First-principles data

PtSnS$_{4}$ (P$\bar{3}$m1); rev-vdW-DF2; atomic volume 20.8 Å^3/atom
calcium monotelluride (P6$_{3}$/mmc), +1% uniaxial strain parallel to [1$\bar{1}$00]; DD-r2SCANH; calculated energy band gap 2.84 eV; vs measured: unstrained CaTe (Fm-3m): optical gap 4.1 eV
1T-zirconium(IV) telluride (P$\bar{3}$m1), uniaxial strain ∥ [11$\bar{2}$0]: +3%, transverse dimensions constant; HSE06+D3(BJ); wavenumber of the lowest-lying optical phonon at the Brillouin zone centre (negative if imaginary) 107.7 cm-1
TaRbF$_{3}$ (Pm$\bar{3}$m), (001) biaxial strain, ε = -2.25%; PET-OMAD-S (machine-learned potential); wavenumber of the lowest-lying optical phonon at the Brillouin zone centre (negative if imaginary) 86.47 cm-1